First-principles data

We ran r2SCAN on VCr2 (space group I4/mmm) and found that its lattice constant a is 2.862 Å, its lattice constant c is 8.649 Å, its density is 7.264 g/cm³, its mean distance to the nearest neighbour is 2.462 Å and its mean distance from Cr to its 8 nearest neighbours is 2.474 Å.
When CaLaSe2 (space group P4/mmm) is calculated with r2SCAN, the lattice constant a is 4.265 Å, the lattice constant c is 6.043 Å, the density is 5.090 g/cm³, the mean distance to the nearest neighbour is 3.016 Å and the mean distance from Se to its 6 nearest neighbours is 3.018 Å.
When MgYAu2Zn2 (space group P-3m1) is calculated with r2SCAN, the lattice constant a is 4.460 Å, the lattice constant c is 6.592 Å, the density is 9.330 g/cm³, the mean distance to the nearest neighbour is 2.728 Å and the mean distance from Y to its 14 nearest neighbours is 3.191 Å.
We ran r2SCAN on SrPt2GeSi (space group P4/nmm) and found that its lattice constant a is 4.360 Å, its lattice constant c is 9.977 Å, its density is 10.13 g/cm³, its mean distance to the nearest neighbour is 2.643 Å and its mean distance from Ge to its 4 nearest neighbours is 2.560 Å.
When PdAl2 (space group Fm-3m) is calculated with r2SCAN, the lattice constant a is 5.900 Å, the density is 5.187 g/cm³, the mean distance to the nearest neighbour is 2.555 Å and the mean distance from Pd to its 8 nearest neighbours is 2.555 Å.
When Ta4WRu (space group P4/mmm) is calculated with r2SCAN, the lattice constant a is 3.206 Å, the lattice constant c is 9.845 Å, the density is 16.55 g/cm³, the mean distance to the nearest neighbour is 2.771 Å and the mean distance from Ta to its 14 nearest neighbours is 2.989 Å.
When CeCoGeH (space group P4/nmm) is calculated with r2SCAN, the lattice constant a is 3.970 Å, the lattice constant c is 7.426 Å, the density is 7.737 g/cm³, the mean distance to the nearest neighbour is 2.365 Å and the mean distance from Ge to its 4 nearest neighbours is 2.348 Å. In experiments on it, a = 4.04, c = 7.735 Å (diffraction).
We ran r2SCAN+D3(BJ) on a two-dimensional structure of HfSSe (bilayer, parallel stacking, Se over Hf) and found that its lattice constant a is 3.686 Å, its mean distance to the nearest neighbour is 2.579 Å, its height between the outermost atoms is 9.176 Å and its spacing of the two layers' centres is 6.193 Å.